Compound, Space group, System, observed, Method, Result
LaYTa₂O₈, "P2, monoclinic", -1.2% (001) biaxial strain, -, DFT (r2SCAN), static relative permittivity 16.2
Ir₂PtNi, "I4̄m2, tetragonal", -0.75% (001) biaxial strain, -, PET-OMat-S (machine-learned potential), minimum optical phonon frequency ω_min at the Γ point (imaginary modes negative) 127.7 cm^-1
RuAl, Pmmn, -, RuAl (Pm-3m): volume = 13.39 Å³/atom (diffraction), AM05, cell volume per atom 13.7 Å³/atom
Tl₂ICl, "Pm, monoclinic", -, -, r2SCAN+rVV10, maximum zone-centre phonon frequency ω_max of the modelled cell 116.0 cm^-1; mixing enthalpy with respect to Cmcm TlI and Cmcm TlCl 44.60 meV per atom
Sr₃SSe₂, "P3̄m1, trigonal", -, -, DFT (r2SCAN), calculated minimum direct band gap 3.227 eV
Hf2ZrSnSe6S2, C2, -, -, rVV10, DOS near E_F (about ±0.4 eV) 0.248 states/eV per atom; polycrystalline shear modulus in the Voigt-Reuss-Hill approximation 17.48 GPa; modulus of elasticity (Hill average) 44.90 GPa; maximum zone-centre phonon frequency ω_max of the modelled cell 282.5 cm^-1; mixing enthalpy with respect to C2/m Hf₂ZrSnSe₈ and C2/m Hf₂ZrSnS₈ 2.988 meV per atom; polycrystalline Poisson's ratio ν (Hill average) 0.284
In₃SbTe₂, "Immm, orthorhombic", external pressure of 0.5 GPa, -, r2SCAN+SOC, DOS near E_F (about ±0.2 eV) 0.276 states/eV per atom
ZnInAlS₄, "I4̄, tetragonal", "biaxially strained by +3% in the (100) plane, cell otherwise fixed", -, DD-RSH-CAM, calculated minimum direct band gap 3.734 eV
velikite (Cu₂HgSnS₄), -, -, -, PET-OMAD-S (machine-learned potential), cell volume per atom 20.8 Å³/atom
LiNbRhIn, "F4̄3m, cubic", -, -, PET-OMat-S (machine-learned potential), polycrystalline shear modulus in the Voigt-Reuss-Hill approximation 62.38 GPa; modulus of elasticity (Hill average) 161.8 GPa; single-crystal elastic constant C11 188.7 GPa; single-crystal elastic constant C12 105.1 GPa; single-crystal elastic constant C44 81.57 GPa; polycrystalline Poisson's ratio ν (Hill average) 0.297
MgCdZn₃SSe₄, "Cm, monoclinic", -, -, DFT-PBEsol, cell volume per atom 23.5 Å³/atom
Ti₂HfMoC₄, "P2/m, monoclinic", at the lattice parameters of Ti₂WMoC₄, -, hybrid DFT (HSE06), DOS near E_F (about ±0.2 eV) 0.286 states/eV per atom